Computed values

α-cristobalite silicon dioxide (space group P4₁2₁2), (001) surface, 5.3 Å thick layer | WC | E_vac − E_VBM 7.74 eV [expt.: SiO2 (amorphous): ionisation energy 9.4 eV]
BaZrGe₂ (space group Pmn2₁), (100) surface, 3.9 Å thick layer | PBE | E_vac − E_VBM 2.71 eV
LiCuBr2 (space group P-4m2), sheet, 4 layers | PBE+D3(BJ) | E_vac − E_VBM 5.45 eV
InTeI (space group P2₁/c), sheet, 2 layers thick | HSE06@PBE | E_vac − E_VBM 6.23 eV
hexagonal lanthanum oxysulphide (space group P3̄m1), (112̄0) surface, 8.1 Å thick layer | PBE+D3 | E_vac − E_VBM 4.09 eV
Ga₂AlP₃, (010) film, approximately 12 Å thick, {110} in cubic notation | PBE | E_vac − E_VBM 5.50 eV
B1 rubidium bromide, (110) surface, 9.7 Å thick layer | r2SCAN | E_vac − E_VBM 5.78 eV
AlHfN₂F (space group P6̄m2), (112̄0) surface, 11.6 Å thick layer | PBE | E_vac − E_VBM 4.05 eV
LiCu₂F₅ (space group Cmcm), (001) surface, 4.9 Å thick layer | r2SCAN | E_vac − E_VBM 7.84 eV
3C-gallium(III) phosphide, (110) surface, 5.8 Å thick layer | PBE0@PBE | E_vac − E_VBM 6.16 eV [expt.: ionisation energy 6.01 eV ((110) face)]
NaMnF4 (space group P21/c), (001) surface, 8.4 Å film | PBE | E_vac − E_VBM 6.59 eV
Ge₂STe (space group Cm), (010) surface, 6.0 Å thick layer | HSE06 | E_vac − E_VBM 4.97 eV
MoWS₄, sheet | revPBE | E_vac − E_VBM 5.66 eV
α-aluminium hydride, (112̄0) surface, 11.2 Å thick layer | HSE06@PBE (remark: doubtful: the step to a band edge, which was taken from another method's bands, may not hold here) | E_vac − E_VBM 7.29 eV
InAlN₂ (space group I4̄2d), (110) surface, 10.0 Å thick layer | PBEsol | E_vac − E_VBM 5.39 eV
MgTe (magnesium telluride) (space group F4̄3m), (110) surface, 6.9 Å thick layer | r2SCAN | E_vac − E_VBM 5.93 eV
Pb6S5Se (space group C2/m), (100) surface, 12.6 Å film | HSE06@PBE | E_vac − E_VBM 4.80 eV
AlBN₂ (space group Pmc2₁), (010) surface, 10.0 Å thick layer | PBE | E_vac − E_VBM 5.23 eV
MgCdZn₄O₆ (space group Cm), (010) surface, 5.0 Å thick layer | vdW-DF-cx | E_vac − E_VBM 6.38 eV
GeSi₃ (space group Pmn2₁), (110) surface, 10.4 Å thick hydrogen-passivated film | PBE | E_vac − E_VBM 4.94 eV
Ga₃As₂Sb (space group C2), (100) surface, 18.5 Å thick layer | PW91 | E_vac − E_VBM 4.63 eV
ZrSSe (space group P3̄m1), sheet, 1-layer slab | PBE+D3(BJ) (remark: doubtful) | E_vac − E_VBM 6.49 eV
alpha-gallia, (0001) surface, 6.7 Å thick layer | PBEsol+D3 | E_vac − E_VBM 6.97 eV
InGaSeTe (space group R3m), sheet, 1-layer slab | PBEsol+D3(BJ) (remark: doubtful) | E_vac − E_VBM 4.92 eV